Within r2SCAN + spin-orbit coupling, C3H3O2Br in Cmc21 is found to have a band gap E_g including spin-orbit coupling (r2SCAN) of 3.18 eV.
Within r2SCAN + spin-orbit coupling, Sr2ZnBiSb in Cmc2_1 is found to have a band gap E_g including spin-orbit coupling (r2SCAN) of 0.18 eV.
Within r2SCAN + spin-orbit coupling, Cs2SnF4 in Cmcm is found to have a band gap E_g including spin-orbit coupling (r2SCAN) of 2.16 eV.
Within r2SCAN + spin-orbit coupling, Cs3(BH4)(B12H12) in P23 is found to have a band gap E_g including spin-orbit coupling (r2SCAN) of 5.57 eV.
C18H16BrNO2 in P-1 was studied in r2SCAN + spin-orbit coupling, where its band gap E_g including spin-orbit coupling (r2SCAN) equals 3.06 eV.
NaTlAg2Te2 in P-3m1 was studied in r2SCAN + spin-orbit coupling, where its band gap E_g including spin-orbit coupling (r2SCAN) equals 0.47 eV.
Within r2SCAN + spin-orbit coupling, NaLiPdO2 in Imm2 is found to have a band gap E_g including spin-orbit coupling (r2SCAN) of 1.58 eV.
Within r2SCAN + spin-orbit coupling, KAg2YBr6 in R3 is found to have a band gap E_g including spin-orbit coupling (r2SCAN) of 2.64 eV.
ordered SnTe0.75S0.25 in Pmn2_1 was studied in r2SCAN + spin-orbit coupling, where its band gap E_g including spin-orbit coupling (r2SCAN) equals 0.12 eV.
Within r2SCAN + spin-orbit coupling, CaGa2Te4 in I-4 is found to have a band gap E_g including spin-orbit coupling (r2SCAN) of 1.62 eV.
Zn(HSeO3)2 in P2_1/c was studied in r2SCAN + spin-orbit coupling, where its band gap E_g including spin-orbit coupling (r2SCAN) equals 4.68 eV.
GeSb2Se4 in R3m was studied in r2SCAN + spin-orbit coupling, where its band gap E_g including spin-orbit coupling (r2SCAN) equals 0.00 eV.
Within r2SCAN + spin-orbit coupling, Rb3NaCr2O8 in P-3m1 is found to have a band gap E_g including spin-orbit coupling (r2SCAN) of 3.36 eV.
Within r2SCAN + spin-orbit coupling, Cs2SrBrCl3 in Immm is found to have a band gap E_g including spin-orbit coupling (r2SCAN) of 5.42 eV.
FrPdIO6 in P312 was studied in r2SCAN + spin-orbit coupling, where its band gap E_g including spin-orbit coupling (r2SCAN) equals 1.96 eV.
C16H16FN3O4 in P-1 was studied in r2SCAN + spin-orbit coupling, where its band gap E_g including spin-orbit coupling (r2SCAN) equals 2.96 eV.
C5H12AlN in P2_1/c was studied in r2SCAN + spin-orbit coupling, where its band gap E_g including spin-orbit coupling (r2SCAN) equals 5.46 eV.
Within r2SCAN + spin-orbit coupling, AgScGeS3 in Pnma is found to have a band gap E_g including spin-orbit coupling (r2SCAN) of 1.20 eV.
Within r2SCAN + spin-orbit coupling, SrZnOS in P2_12_12_1 is found to have a band gap E_g including spin-orbit coupling (r2SCAN) of 3.24 eV.
Within r2SCAN + spin-orbit coupling, AcBiTiO6 in P-31c is found to have a band gap E_g including spin-orbit coupling (r2SCAN) of 2.34 eV.
Within r2SCAN + spin-orbit coupling, C5H4N2O2 in Pnma is found to have a band gap E_g including spin-orbit coupling (r2SCAN) of 2.74 eV.
Cs6SF4 in Cmcm was studied in r2SCAN + spin-orbit coupling, where its band gap E_g including spin-orbit coupling (r2SCAN) equals 2.67 eV.
K3SbO4 in P2/c was studied in r2SCAN + spin-orbit coupling, where its band gap E_g including spin-orbit coupling (r2SCAN) equals 2.69 eV.
BaAg2SiS4 in I222 was studied in r2SCAN + spin-orbit coupling, where its band gap E_g including spin-orbit coupling (r2SCAN) equals 1.37 eV. As measured, BaAg2SiS4 (I-42m) has a band gap of 2.2 eV (powder, diffuse reflectance).